Calculated properties

trigonal NbMoS3Se (P3m1, #156), (10-10) plane strained biaxially by +2.4% by DFT-LDA => density of states within about 0.2 eV of the Fermi level 0.466 states/eV per atom
beta′-AgCd by PET-OMat-S (machine-learned potential) => volume 19.5 Å³/atom; vs measured: volume = 18.46 Å³/atom (diffraction)
monoclinic ordered In0.5Al0.5N (Cm, #8), uniaxial strain ε = +1.5% along [100] by DFT-LDA => longest distance from In to its first shell of neighbours 2.155 Å, mean transverse strain -0.419 %
Ir2PtNi (Pmmm) by revTPSS (remark: doubtful: it includes the strain energy of another functional's geometry) => formation energy 0.09 eV/atom